DFT results

- K2Fe2O(C2O4)2Cl2·4H2O (Fdd2): r²SCAN+U+rVV10 formation enthalpy -1.36 eV per atom
- CaYMn2O6 (Pmn21): r²SCAN+U ω$_p$ 2.62 eV, √⟨v_F²⟩ 4.41 ×10⁵ m/s, product of electrical resistivity ρ and carrier mean free path λ 33.6 ×10⁻¹⁶ Ω m², lowest free-carrier plasma energy 2.15 eV, ω$_p$,max 2.86 eV, resistivity scaling figure of merit ρλ for the best axis 28.4 ×10⁻¹⁶ Ω m²
- BiGaAsO$_6$ (No. 163): r²SCAN ρλ figure of merit along the worst transport axis 31.6 ×10⁻¹⁶ Ω m²
- La$_3$Pt$_7$B$_2$ (No. 166): r²SCAN ω$_p$ 3.26 eV, √⟨v_F²⟩ 4.46 ×10⁵ m/s, product of electrical resistivity ρ and carrier mean free path λ 21.5 ×10⁻¹⁶ Ω m², lowest free-carrier plasma energy 2.87 eV, ω$_p$,max 3.93 eV, resistivity scaling figure of merit ρλ for the best axis 15.7 ×10⁻¹⁶ Ω m²
- SrCoCmO$_4$ (No. 107): r²SCAN+U energy separation to the next valence band of the same spin 0.00 eV
- Rb$_6$HCl$_5$ (No. 12): r²SCAN+rVV10 calculated E$_{gap}$ 4.08 eV
- Cs$_2$KMn(CN)$_6$ (No. 14): r²SCAN elastic tensor component C$_{44}$ 5.2 GPa, elastic tensor component C$_{55}$ 3.7 GPa, elastic tensor component C$_{66}$ 7.3 GPa, elastic tensor component C$_{15}$ 0.0 GPa, elastic tensor component C$_{25}$ 0.1 GPa, elastic tensor component C$_{35}$ 1.4 GPa
- ScIr$_2$Ga$_7$ (No. 139): r²SCAN atomic volume 17.0 Å3/atom
- Au$_4$ZnIn$_2$Sn$_3$ (No. 156): r²SCAN (remark: metallic, and in good metals electrons carry most of the heat) bulk/shear modulus ratio 4.19, v$_l$ 3.16 km s⁻¹, transverse elastic wave velocity v$_t$ 1.35 km s⁻¹, Debye velocity 1.52 km s⁻¹, characteristic Debye temperature Θ 160 K, glass limit of κ$_{lat}$ 0.41 W m-1 K-1
- CaAg$_2$Zn$_4$ (No. 139): r²SCAN calculated E$_{gap}$ 0.00 eV
- MgHfRuRh (No. 216): r²SCAN nearest-neighbour Hf–Ru distance 2.74 Å, nearest-neighbour Mg–Rh distance 2.74 Å, nearest-neighbour Mg–Ru distance 2.74 Å
- Rb2VF6 (Immm): r²SCAN+U conduction-band effective mass along a 22 m0, m$_e$* along b 35 m0
- C10H8N2O4 (P21): r²SCAN+rVV10 atomic volume 9.3 Å3/atom [experiment: volume 9.71 Å³/atom (120 K, diffraction)]
- CsTl$_2$Pb (No. 11): r²SCAN atomic volume 38.7 Å3/atom
- ZrTa$_6$Sn$_6$ (No. 191): r²SCAN ε$_1$ at 633 nm 2.6, imaginary part of the dielectric function at 633 nm 21
- Mn$_2$FeSn$_3$ (No. 65): r²SCAN calculated E$_{gap}$ 0.00 eV